{"formula": "W₂VSi₆", "sg": "Fmmm", "xc": "SevenNet-0 (machine-learned potential)", "remark": "without LO-TO splitting", "highest Γ-point phonon frequency [cm^-1]": 372}
{"formula": "CsTlIBr", "sg": "P4/mmm", "xc": "DFT (LDA)", "heat of formation [eV per atom]": -1.40}
{"formula": "Cu₄In₃Sn", "sg": "Pmm2", "case": "+1.2% uniaxial strain along [001]", "xc": "DFT (PBE)", "calculated electronic band gap [eV]": 0.00}
{"formula": "BaSrTi2O6", "sg": "Pmm2", "case": "+2.25% uniaxial strain along [100]", "xc": "DFT (PBEsol)", "mean atomic volume [A^3/atom]": 12.4}
{"formula": "WVO₄", "sg": "Cmmm", "case": "+1% biaxial strain in the (001) plane", "xc": "r2SCAN+rVV10", "electronic DOS in a window of about ±0.2 eV centered on the Fermi energy [states/eV per atom]": 0.530}
{"formula": "ordered CdS₀.₂Te₀.₈", "sg": "R3m", "xc": "DFT (PBEsol)", "mean atomic volume [A^3/atom]": 32.2}
{"formula": "Na₂Li₂OTe", "sg": "R3̄m", "xc": "DFT (PBEsol)", "remark": "doubtful", "hole eff. mass (directional harmonic avg.) [m0]": 0.462}
{"formula": "bcc aluminum", "case": "at 2 GPa", "xc": "DFT (PBE)", "mean atomic volume [A^3/atom]": 16.5, "experimental value": "Al (Fm-3m) at ambient pressure: volume = 16.41 Å³/atom (diffraction)"}
{"formula": "ordered Hg₀.₅Zn₀.₅Se", "sg": "P3m1", "xc": "DFT (r2SCAN)", "calculated electronic band gap [eV]": 0.00}
{"formula": "Chevrel-phase BaMo₆S₈", "xc": "DFT (PBEsol)", "mean atomic volume [A^3/atom]": 18.8, "experimental value": "volume = 19.54 Å³/atom (177 K, diffraction)"}
{"formula": "AlGa₂N₃", "sg": "Cc", "case": "-1.5% uniaxial strain along [100]", "xc": "TASK", "calculated direct band gap [eV]": 3.758, "experimental value": "AlGa2N3 (alloy, P63mc): band gap = 4.09 eV (film, photoluminescence peak)"}
{"formula": "Pb2SbVO6", "sg": "Amm2", "case": "+0.75% biaxial strain in the (100) plane", "xc": "DFT (PBE)", "mean atomic volume [A^3/atom]": 19.6}